{"formula": "MnZr3O", "sg": "No. 221", "case": "uniaxially strained by -3% along [110]", "xc": "CHGNet 0.3.0 (machine-learned potential)", "remark": "without LO-TO splitting", "highest zone-center phonon frequency [cm⁻¹]": 468}
{"formula": "InFrO2", "sg": "No. 122", "case": "uniaxially strained by -1% along [100]", "xc": "r2SCAN meta-GGA", "remark": "without LO-TO splitting", "highest zone-center phonon frequency [cm⁻¹]": 690}
{"formula": "B3P2Bi", "sg": "No. 156", "xc": "PET-OMAD-S (machine-learned potential)", "remark": "without LO-TO splitting", "highest zone-center phonon frequency [cm⁻¹]": 799}
{"formula": "BiAgCs2Cl6 double perovskite", "sg": "No. 225", "xc": "r2SCAN meta-GGA", "remark": "without LO-TO splitting", "highest zone-center phonon frequency [cm⁻¹]": 275, "lab value": "highest zone-centre phonon = 280 cm⁻¹ (single crystal, Raman spectroscopy at 532 nm)"}
{"formula": "Cd2MgS2Se", "sg": "No. 119", "xc": "DFT (PBEsol)", "remark": "without LO-TO splitting", "highest zone-center phonon frequency [cm⁻¹]": 336}
{"formula": "TlYTe2", "sg": "No. 166", "xc": "r2SCAN meta-GGA", "remark": "without LO-TO splitting", "highest zone-center phonon frequency [cm⁻¹]": 174}
{"formula": "BN", "sg": "F-43m", "case": "+3.6% uniaxial strain along [001], other dimensions held", "xc": "DFT (PBEsol)", "remark": "without LO-TO splitting", "highest zone-center phonon frequency [cm⁻¹]": 1011, "lab value": "unstrained BN (zinc blende (cubic), F-43m): highest zone-centre phonon = 1056 cm⁻¹ (Raman scattering)"}
{"formula": "Au2MgCa", "sg": "No. 123", "xc": "HSE06 hybrid DFT", "remark": "without LO-TO splitting", "highest zone-center phonon frequency [cm⁻¹]": 228}
{"formula": "SiGeO4", "sg": "No. 1", "case": "at 6 gigapascals", "xc": "rigid-ion Morse (force field)", "remark": "without LO-TO splitting", "highest zone-center phonon frequency [cm⁻¹]": 1058}
{"formula": "MgIn2Se4", "sg": "I-42m", "case": "+0.8% biaxial strain in the (110) plane", "xc": "PET-MAD-S 1.6 (machine-learned potential)", "remark": "without LO-TO splitting", "highest zone-center phonon frequency [cm⁻¹]": 283}
{"formula": "CuAu3", "sg": "No. 139", "case": "+1.2% equibiaxial strain in (100)", "xc": "EAM (force field)", "remark": "without LO-TO splitting", "highest zone-center phonon frequency [cm⁻¹]": 169}
{"formula": "TiTa4", "sg": "R-3m", "case": "-3.6% biaxial strain in the (0001) plane", "xc": "HISS", "remark": "without LO-TO splitting", "highest zone-center phonon frequency [cm⁻¹]": 193}
{"formula": "IrBaSiO6", "sg": "No. 149", "case": "uniaxially strained by -2% along [11-20]", "xc": "SevenNet-l3i5 (machine-learned potential)", "remark": "without LO-TO splitting", "highest zone-center phonon frequency [cm⁻¹]": 702}
{"formula": "Al3Ti4", "sg": "No. 191", "case": "+3% [1-100]/[0001] shear strain", "xc": "HISS", "remark": "without LO-TO splitting", "highest zone-center phonon frequency [cm⁻¹]": 509}
{"formula": "Au4SrP2", "sg": "No. 166", "xc": "DFT (PBEsol)", "remark": "without LO-TO splitting", "highest zone-center phonon frequency [cm⁻¹]": 226}
{"formula": "RhIrCa2N2", "sg": "No. 47", "case": "with the lattice vectors of Sr2IrRhN2", "xc": "DFT (PBEsol)", "remark": "without LO-TO splitting", "highest zone-center phonon frequency [cm⁻¹]": 864}
{"formula": "AlGaBa2", "sg": "No. 160", "case": "+3% equibiaxial strain in (0001)", "xc": "DFT (PBEsol)", "remark": "without LO-TO splitting", "highest zone-center phonon frequency [cm⁻¹]": 273}
{"formula": "BaAgAl2Si", "sg": "Imm2", "xc": "PET-MAD-S 1.6 (machine-learned potential)", "remark": "without LO-TO splitting", "highest zone-center phonon frequency [cm⁻¹]": 313}
{"formula": "Ga2VF4", "sg": "No. 139", "xc": "r2SCAN meta-GGA", "remark": "without LO-TO splitting", "highest zone-center phonon frequency [cm⁻¹]": 570}
{"formula": "GaSnAgF6", "sg": "No. 149", "case": "at 5 gigapascals", "xc": "r2SCAN meta-GGA", "remark": "without LO-TO splitting", "highest zone-center phonon frequency [cm⁻¹]": 539}
{"formula": "AuCuLaMg", "sg": "No. 160", "xc": "PET-MAD-S 1.6 (machine-learned potential)", "remark": "without LO-TO splitting", "highest zone-center phonon frequency [cm⁻¹]": 252}
{"formula": "Sr4As2HBr", "sg": "No. 166", "xc": "PET-OMAD-S+D3(BJ) (machine-learned potential)", "remark": "without LO-TO splitting", "highest zone-center phonon frequency [cm⁻¹]": 703}
{"formula": "Ga2Al2S5Se", "sg": "No. 5", "xc": "SevenNet-l3i5 (machine-learned potential)", "remark": "without LO-TO splitting", "highest zone-center phonon frequency [cm⁻¹]": 389}
{"formula": "Ni2PtAg3Bi6", "sg": "R-3", "case": "-1% biaxial strain in the (0001) plane", "xc": "PET-OMAD-S (machine-learned potential)", "remark": "without LO-TO splitting", "highest zone-center phonon frequency [cm⁻¹]": 162}
{"formula": "wurtzite AlN", "sg": "No. 186", "case": "uniaxially strained by -1% along [0001]", "xc": "DFT (PBEsol)", "remark": "without LO-TO splitting", "highest zone-center phonon frequency [cm⁻¹]": 719, "lab value": "AlN (F-43m): highest zone-centre phonon = 646 cm⁻¹ (film, infrared spectroscopic ellipsometry)"}
{"formula": "VWTa2C2", "sg": "No. 6", "xc": "DFT (PBEsol)", "remark": "without LO-TO splitting", "highest zone-center phonon frequency [cm⁻¹]": 736}
{"formula": "Ru2ZnAl3", "sg": "Cmmm", "xc": "HSE06 hybrid DFT", "remark": "without LO-TO splitting", "highest zone-center phonon frequency [cm⁻¹]": 367}
{"formula": "Ge2Se3", "sg": "No. 166", "xc": "r2SCAN+rVV10", "remark": "without LO-TO splitting", "highest zone-center phonon frequency [cm⁻¹]": 262}
{"formula": "PbGaV4", "sg": "No. 123", "xc": "r2SCAN meta-GGA", "remark": "without LO-TO splitting", "highest zone-center phonon frequency [cm⁻¹]": 341}
{"formula": "ZnIrNb", "sg": "No. 187", "xc": "DFT (PBEsol)", "remark": "without LO-TO splitting", "highest zone-center phonon frequency [cm⁻¹]": 259}
{"formula": "PbSnMg2S2Se2", "sg": "No. 8", "case": "uniaxial [001] strain of +2%, laterally clamped", "xc": "r2SCAN meta-GGA", "remark": "without LO-TO splitting", "highest zone-center phonon frequency [cm⁻¹]": 281}
{"formula": "PdSc3O", "sg": "No. 140", "xc": "DFT (PBEsol)", "remark": "without LO-TO splitting", "highest zone-center phonon frequency [cm⁻¹]": 429}